Cs₃AuSeS (R3c, No. 161)
functional: HLE16
electron effective mass: 0.56 electron masses

VO₄ (C2/c, No. 15)
functional: evGW@r²SCAN
calculated band gap: 3.6 eV

MgCu2VTe4 (I-42m)
functional: r2SCAN
lowest optical phonon at the zone centre (negative if imaginary): 52.29 cm⁻¹

Sr3Ca3GeO8 (C2/m), +3% biaxial strain in the (001) plane
functional: PET-OMat-S+D3(BJ) (machine-learned potential)
volume: 16 Å³ per atom

Cd5SeTe4 (Imm2)
functional: PET-OMat-S (machine-learned potential)
shear modulus (Hill average): 13.87 GPa
Young's modulus (Hill average): 36.85 GPa
Poisson's ratio (Hill average): 0.328
longitudinal speed of sound in a polycrystal: 3.152 km/s
transverse speed of sound in a polycrystal: 1.593 km/s
elastic Debye temperature: 162.6 K

Sr2SbCl (R-3m)
functional: BEEF-vdW
remark: without LO-TO splitting
highest zone-center phonon: 134 cm⁻¹

LaCd₃Al₂ (P6/mmm, No. 191)
functional: HSE06
remark: without LO-TO splitting
highest zone-center phonon: 284 cm⁻¹

α-GeTe (R3m, No. 160), +1% strain along the [1-100] axis, no transverse cell relaxation
functional: HSE06
remark: without LO-TO splitting
highest zone-center phonon: 155 cm⁻¹
expt.: unstrained GeTe (rhombohedral, R3m): highest zone-centre phonon 123 cm⁻¹ (A1 mode, Raman)

TaGaAs (P4/nmm, No. 129)
functional: PET-OMat-S (machine-learned potential)
formation energy: -0.3 eV per atom

Ca3SiO5 (P-43m)
functional: LDA
volume: 13 Å³ per atom
expt.: Ca3SiO5 (Cm): volume 13.36 Å³/atom (diffraction)

Na2ScAsS4 (P2/m)
functional: r2SCAN
volume: 20 Å³ per atom

LiZn2GaAl (F222)
functional: r²SCAN+D3(BJ)
density of states within about 0.4 eV of the Fermi level: 0.348 states/eV per atom